Task: estimate the PBEsol result for ordered Hf0.25Zr0.75N (P-6m2, no. 187).
Answer: volume 11.7 Å³ per atom

Task: estimate the PBE result for Cd4Se3S (Cm).
Answer: volume 29.1 Å³ per atom

Q: What does HSE03 give for ScInN2 (P4/nmm) (2 + 2 superlattice)?
A: The calculated band gap is 1.31 eV.

Measurements on Ag3In (alloy, P63/mmc) at ambient pressure find a Young's modulus of 82.3 GPa (303 K, nanoindentation).
Task: estimate the PET-OMAD-S (machine-learned potential) result for α′-Ag3In (at 2.5 gigapascals).
Answer: shear modulus (Hill average) 23.61 GPa, Young's modulus (Hill average) 65.79 GPa, elastic constant C11 118.3 GPa, elastic constant C12 94.60 GPa, elastic constant C44 37.31 GPa and Poisson's ratio (Hill average) 0.393

Task: estimate the PBEsol result for PbZnS2 (P-4m2, no. 115).
Answer: volume 25.8 Å³ per atom

Q: What does B3PW91 give for ordered Si0.5Ge0.25Sn0.25 (P-4m2, no. 115) ((001) plane strained biaxially by -1%)?
A: The calculated smallest direct gap is 1.412 eV.

Task: estimate the r2SCAN result for Nb2AlC MAX phase (P63/mmc).
Answer: density of states within about 0.2 eV of the Fermi level 0.370 states/eV per atom

Q: What does SCAN give for cubic potassium magnesium trichloride?
A: The volume is 24.1 Å³ per atom.

Q: What does PBE give for HfNbC2 (P4/mmm, no. 123) (remark: doubtful)?
A: The density of states within about 0.4 eV of the Fermi level is 0.296 states/eV per atom.

Task: estimate the rSCAN result for GaBPSb (P3m1, no. 156).
Answer: mean electron effective mass 0.36 electron masses

Q: What does PET-MAD-S 1.6 (machine-learned potential) give for rock-salt calcium monoselenide (Fm-3m, no. 225) ((001) plane strained biaxially by -3%)?
A: The energy relative to the unstrained cell is 20.61 meV/atom and the mean in-plane stress, positive in tension is -4.523 GPa.

Q: What does PET-OMAD-S (machine-learned potential) give for LuBi2O4I (P4/mmm)?
A: The shear modulus (Hill average) is 40.77 GPa, the Young's modulus (Hill average) is 100.7 GPa, the elastic constant C11 is 175.8 GPa, the elastic constant C12 is 78.40 GPa, the elastic constant C13 is 34.43 GPa and the elastic constant C33 is 51.71 GPa.

Task: estimate the optB88-vdW result for B2 W0.5Mo0.5 (Pm-3m, no. 221).
Answer: volume 16.0 Å³ per atom

When CdAl2Se4 (I-4) is measured, the band gap is 3.07 eV (single crystal, 85 K, transmittance and reflectance).
Q: What does r2SCAN give for defect chalcopyrite CdAl2Se4 (I-4)?
A: The calculated smallest direct gap is 2.701 eV.

Task: estimate the r2SCAN result for palladium (Fm-3m, no. 225) (remark: doubtful: the average over energy may be far from the value at the Fermi level itself, and can even change the other way).
Answer: density of states within about 0.4 eV of the Fermi level 1.587 states/eV per atom

When Zr (P6/mmm) is measured, the Debye temperature is 306.1 K (polycrystal, from elastic constants, from ultrasonic speeds at about 7-11 GPa).
Task: estimate the PBEsol result for ω-zirconium.
Answer: elastic Debye temperature 306.0 K

Q: What does PBE give for hcp elemental magnesium?
A: The density of states within about 0.2 eV of the Fermi level is 0.422 states/eV per atom, the Drude plasma energy (mean over directions) is 7.770 eV, the Drude plasma energy (in the basal plane) is 7.553 eV, the Drude plasma energy (along c) is 8.187 eV, the resistivity times mean free path, ρλ (mean over directions) is 9.609 10⁻¹⁶ Ω m² and the resistivity times mean free path, ρλ (in the basal plane) is 9.884 10⁻¹⁶ Ω m².

In experiments on Y (P63/mmc), the shear modulus is 25.5 GPa (α), the Young's modulus is 66.3 GPa (α), the C11 is 77.9 GPa, the C12 is 28.5 GPa (hcp, single crystal, 350 K), the C13 is 21 GPa (hcp, single crystal, 300 K) and the C33 is 79.8 GPa (hexagonal, single crystal, 75 K).
Task: estimate the MEAM (force field) result for hcp yttrium (P63/mmc, no. 194).
Answer: shear modulus (Hill average) 23.10 GPa, Young's modulus (Hill average) 59.16 GPa, elastic constant C11 77.99 GPa, elastic constant C12 30.08 GPa, elastic constant C13 28.27 GPa and elastic constant C33 75.38 GPa

In the lab, unstrained GaAs (zincblende, F-43m) shows a band gap of 1.42 eV (300 K, spectroscopic ellipsometry).
Task: estimate the PBE0 result for zinc-blende gallium monoarsenide (F-43m, no. 216) (uniaxially strained by -1.5% along [001]).
Answer: calculated smallest direct gap 1.896 eV

In experiments on TiO2 (I41/amd), a = 3.78, c = 9.51 Å (anatase, 300 K) and the density is 3.899 g/cm³ (anatase, 299 K, X-ray cell volume).
Q: What does r2SCAN give for anatase (titanium(IV) oxide)?
A: The lattice constant a is 3.786 Å, the lattice constant c is 9.590 Å, the density is 3.858 g/cm³ and the mean distance to the nearest neighbour is 1.937 Å.

Q: What does PBEsol give for CaRh2P2 (I4/mmm, no. 139)?
A: The volume is 15.3 Å³ per atom.

When unstrained AlP (F-43m) is measured, the band gap is 2.45 eV (300 K, indirect absorption edge).
Q: What does HSE06 give for B3 aluminum monophosphide (+0.75% shear deformation between [001] and [110])?
A: The calculated band gap is 2.28 eV.

Task: estimate the LDA result for NaCl-type caesium hydride.
Answer: Poisson's ratio (Hill average) 0.228, longitudinal speed of sound in a polycrystal 2.399 km/s, transverse speed of sound in a polycrystal 1.424 km/s and elastic Debye temperature 154.3 K

When unstrained AuGa2 (Fm-3m) is measured, the volume is 18.57 Å³/atom (diffraction).
Task: estimate the r2SCAN result for AuGa2 (Fm-3m) (+3% biaxial strain in the (001) plane).
Answer: volume 19.2 Å³ per atom